1. FePt9Cu2 in P4/mmm: GGA-PBEsol computed E<sub>gap</sub> 0.00 eV
2. CoAuInSb in #10: PBEsol+DMFT max. long-lived d moment (PM state) 0.264 μB, largest equal-time local magnetic moment of any d shell 1.430 μB, quasiparticle mass enhancement 1/Z 1.403
3. LiBaBiICl<sub>5</sub> in #1: GGA-PBEsol (remark: doubtful) direction-averaged hole mass m<sub>h</sub> (harmonic mean) 1.977 m_0
4. Cu<sub>2</sub>MgSiSSe<sub>3</sub> in #8, in the Cu<sub>2</sub>MnSiSSe<sub>3</sub> lattice: HSE onset of the high-absorption region (α ≥ 10/μm) 3.256 eV, reflectance at 589 nm 21.34 %, real part of the complex refractive index at 589 nm 2.717, extinction coefficient k at 589 nm 0.000, real part of the complex refractive index at 193 nm 2.629, extinction coefficient k at 193 nm 1.345
5. HgBe<sub>7</sub>S<sub>6</sub>Se<sub>2</sub> in #156: GGA-PBEsol median optical transition energy 6.557 eV
6. Cu<sub>4</sub>Zn<sub>3</sub> in #71, at p = 5 GPa: HISS computed E<sub>gap</sub> 0.00 eV
7. Cd<sub>6</sub>SnS<sub>3</sub>Se<sub>4</sub> in #8, in the Pb<sub>6</sub>SnS<sub>3</sub>Se<sub>4</sub> lattice: HSE computed min. direct gap 1.736 eV
8. CrCoF<sub>6</sub> in #148: WC (remark: doubtful: it includes the strain energy of another functional's geometry) ΔH<sub>f</sub> -2.19 eV per atom
9. Ti4GaC3 in P63/mmc: r²SCAN volume 11.9 Å³ per atom
10. NbW<sub>4</sub>Mo in #12: HSE bulk modulus 298 GPa
11. C<sub>12</sub>H<sub>4</sub>F<sub>4</sub>Br<sub>2</sub>O<sub>2</sub> in #2: rVV10 wavenumber of the lowest-lying optical phonon at the Brillouin zone centre (negative if imaginary) 35.12 cm-1
12. ordered Hg<sub>0.6</sub>Zn<sub>0.4</sub>S in #160, in the Hg<sub>3</sub>Zn<sub>2</sub>Se<sub>5</sub> lattice: r²SCAN (remark: doubtful: the gap is so narrow that the bands may be crossed or inverted) computed E<sub>gap</sub> 0.14 eV
13. pyrite-type GeN<sub>2</sub>, biaxial ε<sub>∥</sub> = +1%, (001) plane: PET-OMAD-S (machine-learned potential) volume 8.7 Å³ per atom
14. K<sub>2</sub>NaYCl<sub>6</sub> in #148, biaxial ε<sub>∥</sub> = +3%, (0001) plane: SevenNet-0 (machine-learned potential) volume 31.1 Å³ per atom
15. ordered Ti<sub>0.5</sub>Zr<sub>0.5</sub>SSe in #164: r²SCAN+rVV10 near-Fermi-level density of states (DOS, window half-width ≈ 0.2 eV) 0.207 states/eV per atom, shear modulus (VRH average) 25.33 GPa, Young's modulus E in the Hill approximation 61.77 GPa, elastic tensor component C<sub>11</sub> 124.6 GPa, elastic tensor component C<sub>12</sub> 26.29 GPa, elastic tensor component C<sub>13</sub> 10.22 GPa
16. BiPSe<sub>3</sub> in #11, in the BiAsSe<sub>3</sub> lattice: PBE0 computed min. direct gap 1.586 eV
17. C<sub>5</sub>Cl<sub>3</sub>MnO<sub>5</sub>Sn in #14, biaxial ε<sub>∥</sub> = +2%, (001) plane: HSEsol computed min. direct gap 4.632 eV, direction-averaged hole mass m<sub>h</sub> (harmonic mean) 6.017 m_0
18. Ga<sub>6</sub>SeTe<sub>8</sub> in #156, in the Sb<sub>6</sub>SeTe<sub>8</sub> lattice: HSE computed E<sub>gap</sub> 0.00 eV
19. α-alane (AlH<sub>3</sub>), at p = 20 GPa: GGA-PBEsol volume 6.1 Å³ per atom [observed: AlH3 (Pnnm) at ambient pressure: volume = 9.52 Å³/atom (293 K, diffraction)]
20. Mn2P2O7 in P21/c: HSE computed E<sub>gap</sub> 4.68 eV
21. ordered Ta<sub>0.5</sub>Nb<sub>0.5</sub>W<sub>3</sub>S<sub>6</sub>Se<sub>2</sub> in #44: rVV10 ΔH<sub>f</sub> -0.83 eV per atom
22. V<sub>2</sub>Ru in #139: GGA-PBEsol ΔH<sub>f</sub> -0.32 eV per atom
23. Sc2CoIn in P4/mmm: LDA (remark: doubtful) wavenumber of the lowest-lying optical phonon at the Brillouin zone centre (negative if imaginary) 98.00 cm-1
24. C<sub>18</sub>H<sub>10</sub>Cl<sub>2</sub>P<sub>2</sub> in #14: LDA (remark: doubtful: it includes the strain energy of another functional's geometry) ΔH<sub>f</sub> 0.12 eV per atom
25. C<sub>6</sub>H<sub>8</sub>Cl<sub>6</sub>Cu<sub>2</sub>N<sub>4</sub> in #2, biaxial ε<sub>∥</sub> = -2.4%, (001) plane: r²SCAN+D3(BJ) (remark: not the ground state) longest center-to-vertex distance in the Cl coordination polyhedron 2.720 Å, out-of-plane strain normal to (001) 2.056 %
26. Li<sub>4</sub>ZnP<sub>2</sub> in #166: MACE-MPA-0 (machine-learned potential) volume 18.1 Å³ per atom
27. InAl4P4N in Imm2: r²SCAN transverse wave speed c<sub>T</sub> in a polycrystalline solid 4.104 km/s, Debye temperature from elastic constants 508.7 K
28. C10H14MgN4O8 in P-1, at 1 GPa: HSE06+D3 computed min. direct gap 4.780 eV
29. TiSiO<sub>4</sub> in #88: DD-r²SCANH computed E<sub>gap</sub> 4.35 eV
30. MnAsS<sub>4</sub> in #12, UUD spin structure: LDA net magnetization 0.12 μB per atom
31. Co<sub>5</sub>Cu<sub>2</sub> in #12: SevenNet-0 (machine-learned potential) bulk modulus 176 GPa
32. Zr<sub>6</sub>Zn<sub>7</sub> in #166: HSE computed E<sub>gap</sub> 0.00 eV